First-principles data

Formula & Symmetry & System & Method & net spin moment [μB/atom] & experimental value \\
\hline
CoFe & R3̄m, #166 & - & optB86b-vdW+SOC & 1.96 & CoFe (Pm-3m): net moment = 2.42 μB/atom (at room temperature, by vibrating sample magnetometry, on an annealed powder) \\
MnSe₄Sn & P2/m, #10 & spins 90° spiral & rVV10 & 0.00 & - \\